Computed values

Calculations on monoclinic Al4PAsSb2 [Cm, no. 8] with PBEsol yield an enthalpy of formation of -0.25 eV atom⁻¹. Calculations on rhombohedral GaAlP2 [R3m, no. 160] with PBEsol (remark: doubtful: it includes the strain energy of another functional's geometry) yield an enthalpy of formation of -0.48 eV atom⁻¹. Calculations on monoclinic Sn2Te3Se [Cm, no. 8] with RPBE+D3+SOC (remark: doubtful: it includes the strain energy of another functional's geometry) yield an enthalpy of formation of -0.18 eV atom⁻¹. Calculations on monoclinic Al2In6Sb7As [Cm, no. 8] with PBEsol yield an enthalpy of formation of -0.10 eV atom⁻¹. Calculations on orthorhombic Ti4W2NbMoSi8 [Amm2, no. 38] with PBE yield an enthalpy of formation of -0.35 eV atom⁻¹. Calculations on orthorhombic potassium trisulfide (K2S3) [Cmc2_1, no. 36] with PBEsol yield an enthalpy of formation of -0.84 eV atom⁻¹. Experimentally, K2S3 (Cmc21) has a formation enthalpy of -467 kJ/mol, or -0.969 eV per atom (at 298 K, from a table of recommended values). With PBE+D3, we obtain for LiBiCl4 [C2/m] (remark: doubtful: it includes the strain energy of another functional's geometry) an enthalpy of formation of -1.35 eV atom⁻¹. With PBE, we obtain for orthorhombic TiAlAs [Fdd2, no. 43] an enthalpy of formation of -0.55 eV atom⁻¹. With PBEsol, we obtain for monoclinic PdPt3Ge2Si2 [Pm, no. 6] an enthalpy of formation of -0.62 eV atom⁻¹. Calculations on MnTi2O4 [Fd-3m] with PBE (remark: doubtful: it includes the strain energy of another functional's geometry) yield an enthalpy of formation of -2.64 eV atom⁻¹. Calculations on alpha-lithium aluminum oxide with r2SCAN (remark: doubtful: it includes the strain energy of another functional's geometry) yield an enthalpy of formation of -2.93 eV atom⁻¹. In experiments on LiAlO2 (P41212), the formation enthalpy is -1190 kJ/mol (298 K, Kubaschewski's thermochemical tables). With PET-OMat-S+D3(BJ) (machine-learned potential), we obtain for an atomically thin sheet of monoclinic InGa3Se4 [Cm, no. 8] (1 layer) an enthalpy of formation of -0.47 eV atom⁻¹. Calculations on monoclinic KTl2Li3I3Br3 [Cm, no. 8] with PBEsol yield an enthalpy of formation of -1.29 eV atom⁻¹. Calculations on orthorhombic Y3InAlN5 [Imm2, no. 44] with SevenNet-l3i5 (machine-learned potential) yield an enthalpy of formation of -1.06 eV atom⁻¹. With PBEsol, we obtain for monoclinic Al4GeO8 [C2/m, no. 12] (remark: doubtful: it includes the strain energy of another functional's geometry) an enthalpy of formation of -2.73 eV atom⁻¹. With r2SCAN, we obtain for Ta2Nb3CN4 [I4/mmm] (remark: doubtful: it includes the strain energy of another functional's geometry) an enthalpy of formation of -1.00 eV atom⁻¹.